DFT results

Q: What does AM05 give for Sc3AlN4 (Pmmm)?
A: The formation energy is -1.7 eV/atom.

Q: What does SevenNet-0 (machine-learned potential) give for Sn3SiGe2O12 (P2)?
A: The formation energy is -1.7 eV/atom.

Q: What does PET-OMAD-S (machine-learned potential) give for BiSbSTe₂ (Cm)?
A: The formation energy is -0.2 eV/atom.

Q: What does PET-OMat-S (machine-learned potential) give for Hg₂PBr (R3m)?
A: The formation energy is -0.1 eV/atom.

Q: What does PBE+D3 give for AlGaH₆ (Imma)?
A: The formation energy is 0.1 eV/atom.

Task: estimate the PET-OMAD-S (machine-learned potential) result for Ag₂AlGaTe₄ (I4̄).
Answer: formation energy -0.2 eV/atom

Task: estimate the LDA result for demicheleite-(Cl) (BiSCl) (Pnma) (remark: doubtful: it includes the strain energy of another functional's geometry).
Answer: formation energy -0.8 eV/atom
Experimentally, it has a formation enthalpy of -207.5 kJ/mol, or -0.7169 eV/atom (powder, 298 K, decomposition pressure measurements).

Q: What does PBEsol give for ZrNi₄As₂ (P4₂/mnm)?
A: The formation energy is -0.6 eV/atom.